Calculated properties

Crystal  Symmetry  Case  Theory  Remark  Result  measured
(110)-oriented Hf₆N₅ surface  C2/m, monoclinic  13.7 Å film  DFT (PBEsol)  -  density of states N(E) averaged over approximately E_F ± 0.2 eV 0.406 states/eV per atom  -
(110)-oriented Nb₅Pd₄As₄ surface  I4/m, tetragonal  7.4 Å film  HSE06 hybrid DFT  -  density of states N(E) averaged over approximately E_F ± 0.2 eV 0.334 states/eV per atom  -
Pd₅Pt₃Si  Imm2, orthorhombic  -  PET-MAD-S 1.6 (machine-learned potential)  -  Debye temperature from elastic constants 209.6 K  -
NiIn₂SnO₆  R3, rhombohedral  neutral native In interstitial (Inᵢ), 40-atom cell  LDA+U  doubtful: the moment doesn't fit the electron count, so bands are partly filled on this k-mesh  total spin moment m_s of the cell 6.689 Bohr magnetons; largest atomic spin magnetic moment 1.671 Bohr magnetons  -
Ta₂Nb₂Ir₅  Immm, orthorhombic  -  HSE06 hybrid DFT  -  heat of formation -0.70 eV per atom  -
AgCuF6  R-3  -  r2SCAN meta-GGA  -  incompressibility 32 GPa  -
TiV₇  R-3m, rhombohedral  neutral vanadium vacancy (Vac_{V}) (next to 1 Ti and 13 V), 32-atom cell, Ti-rich  SevenNet-0 (machine-learned potential)  -  formation energy E_f 1.85 eV  -
Fe₁₅Ni  Pm-3m, cubic  neutral Fe vacancy (VFe) (site 4 of 4), 32-atom cell  DFT (PBEsol)  -  density of states N(E) averaged over approximately E_F ± 0.4 eV 1.055 states/eV per atom; spin polarization ratio near the Fermi energy 10.74 %; largest atomic spin magnetic moment 2.371 Bohr magnetons  -
shandite-type Ni₃In₂Se₂  -  -  r2SCAN meta-GGA  -  lattice parameter a 5.418 Å; length of lattice vector c 14.16 Å  a = 5.414, c = 14.202 Å (293 K, X-ray diffraction)
Rb₃CoH₆  Fm-3m, cubic  -  HISS+SOC  -  calculated smallest valence-to-conduction band gap at the same k-point 5.370 eV  -
(100)-oriented LaNi₂BiAs surface  P4/nmm, tetragonal  4.4 Å film  DFT-LDA  doubtful: the cells may differ in a second way, such as a distortion that only some of them made, so their differences needn't come from the stated change  density of states N(E) averaged over approximately E_F ± 0.2 eV 0.726 states/eV per atom  -
AgAl  P3m1, trigonal  Au substituting for Ag (AuAg) (site 3 of 3), 16.7% Au  HSE03  -  density of states N(E) averaged over approximately E_F ± 0.4 eV 0.256 states/eV per atom  -
Ca₃Ag₂Zn₂P₄  P-3m1, trigonal  Y substituting for Ca (YCa) (next to 3 Ag, 6 P and 3 Zn), 1 in 9  PET-MAD-S 1.6 (machine-learned potential)  -  substitution energy -0.01 eV  -
Au4InSn2  Pbam  (010) surface, 15.6 Å film  MS-PBEl  -  density of states N(E) averaged over approximately E_F ± 0.2 eV 0.333 states/eV per atom  -
CuAgBiO₄  P-1, triclinic  -  DFT (PBEsol)  -  crystallographic density D_x 8.569 g cm⁻³; ⟨d_NN⟩ 2.006 Å; lattice parameter a 5.873 Å; cell parameter along the b axis 5.877 Å; length of lattice vector c 6.391 Å; mean interatomic distance between copper and its 4 nearest neighbouring atoms 1.895 Å  -
BaSr₂In₃  -  (101) surface slab, about 8 Å thick ({310} on the underlying cubic axes), with Tl for the outermost In  TASK  doubtful  electron work function 2.38 eV  -
MgCd₃SeTe₃  Amm2, orthorhombic  Br substituting for Se (BrSe), 1 in 4  r2SCAN meta-GGA  -  substitution energy 0.82 eV  -
thortveitite-type Sc2Ge2O7  C2/m  Cu substituting for Ge, 1 in 8  DFT (PBEsol)  -  total spin moment m_s of the cell 1 Bohr magnetons; largest atomic spin magnetic moment 0.327 Bohr magnetons  -
ZnPbF₆  R-3, rhombohedral  -  DFT (PBEsol)  -  V/N 14.3 Å^3/atom  volume 13.86 Å³/atom (diffraction)
Y₅Ag  P4/mmm, tetragonal  -  PET-MAD-S 1.6 (machine-learned potential)  -  modulus of rigidity (Hill average) 20.40 GPa; Young's modulus E in the Hill approximation 52.74 GPa; c11 68.97 GPa; c12 25.24 GPa; c13 32.84 GPa; c33 61.69 GPa  -
BaCaSb  P4/nmm  -  HSE06 hybrid DFT  doubtful: it includes the strain energy of another functional's geometry  heat of formation -0.93 eV per atom  -
AgHgSI  Pmma, orthorhombic  -  sX-LDA  -  calculated largest gap near E_F 2.018 eV; calculated energy gap between occupied and unoccupied states 2.018 eV  -
Ti₆Sn₂O  Fm-3m, cubic  neutral O vacancy (VO), 36-atom cell, from the pure elements  SevenNet-l3i5 (machine-learned potential)  -  formation energy E_f 6.20 eV  -
Sr2CaTaO6  C2/m  -  r2SCAN meta-GGA  -  crystallographic density D_x 5.642 g cm⁻³; ⟨d_NN⟩ 2.119 Å; lattice parameter a 10.13 Å; cell parameter along the b axis 5.875 Å; length of lattice vector c 5.922 Å; lattice angle β of the conventional cell 124.7 degrees  -
Ta₈Ru  I4/mmm, tetragonal  -  DFT (PBEsol)  -  lowest optical-branch frequency at the BZ center (negative for an imaginary mode) 91.96 cm-1  -
Ti₂Pd₂Au₂InAl  P-4m2, tetragonal  neutral Au-on-In antisite defect (AuIn), 32-atom cell, from the pure elements  AM05  doubtful: it includes the strain energy of another functional's geometry  formation energy E_f 0.34 eV  -
Ca4PtAu  C2/c  (001) surface, 5.5 Å film  DFT (PBEsol)  -  calculated electronic band gap 0.00 eV  -
AgHg₂TlS₄  I-42m, tetragonal  -  PET-OMat-S (machine-learned potential)  -  incompressibility 48 GPa  -
MnPd₈  I4/mmm, tetragonal  -  PBEsol+DMFT  -  calculated electronic band gap 0.00 eV  -
CrB4  Pnnm  (001) surface, 8.5 Å film  DFT-LDA  -  density of states N(E) averaged over approximately E_F ± 0.2 eV 0.306 states/eV per atom; spin polarization ratio near the Fermi energy -3.23 %; largest atomic spin magnetic moment 1.023 Bohr magnetons  -
(010)-oriented AgCu₉ surface  C2/m, monoclinic  7.2 Å film  DFT (PBEsol)  doubtful  density of states N(E) averaged over approximately E_F ± 0.2 eV 0.321 states/eV per atom  -
InGa₅PAs₅  P2, monoclinic  Cd substituting for Ga (CdGa) (site 2 of 3), 1 in 10  DFT (PBEsol)  doubtful  total spin moment m_s of the cell 0.097 Bohr magnetons; largest atomic spin magnetic moment 0.012 Bohr magnetons  -